Calculated properties

HfSiO<sub>4</sub> (hafnium silicate) (space group P2<sub>1</sub>/c)
functional: SevenNet-l3i5 (machine-learned potential)
volume: 10.1 Å³ per atom
measured: HfSiO4 (I41/amd): volume = 10.73 Å³/atom (diffraction)

Tl<sub>3</sub>NSe<sub>3</sub> (space group R3m)
functional: SevenNet-l3i5 (machine-learned potential)
volume: 27.2 Å³ per atom

β-Si3N4 (space group P63/m), at 3 GPa
functional: PBE+D3(BJ)
volume: 10.4 Å³ per atom
measured: Si3N4 (P63/m) at ambient pressure: volume = 10.39 Å³/atom (150 K, diffraction)

WSi<sub>2</sub>C<sub>3</sub> (space group P3m1)
functional: PET-MAD-S 1.6 (machine-learned potential)
volume: 11.1 Å³ per atom

Zr<sub>2</sub>HfSe<sub>6</sub> (space group P-3m1)
functional: GGA-PBEsol
volume: 22.6 Å³ per atom

Sn<sub>2</sub>In<sub>2</sub>AuSb (space group R3m), -1.2% (0001) biaxial strain
functional: GGA-PBEsol
volume: 26.6 Å³ per atom

ZrTiO<sub>4</sub> (zirconium titanate) (space group Pmma), -3% (001) biaxial strain
functional: GGA-PBE
volume: 12.9 Å³ per atom

VWC (space group Pmn21), +0.8% uniaxial strain along [100]
functional: MACE-MPA-0 (machine-learned potential)
volume: 11.8 Å³ per atom

SnCdS2 (space group Cm)
functional: MACE-MPA-0+D3(BJ) (machine-learned potential)
remark: doubtful
volume: 21.8 Å³ per atom

Pt<sub>4</sub>TiZr<sub>3</sub>Si<sub>4</sub> (space group Pm), -1% (001) biaxial strain
functional: PET-MAD-S 1.6 (machine-learned potential)
volume: 15.8 Å³ per atom

Hf3TiO8 (space group P4/mmm)
functional: GGA-PBE
volume: 10.7 Å³ per atom

hcp Ru (space group P63/mmc)
functional: SevenNet-l3i5 (machine-learned potential)
volume: 13.9 Å³ per atom
measured: volume = 13.55 Å³/atom (diffraction)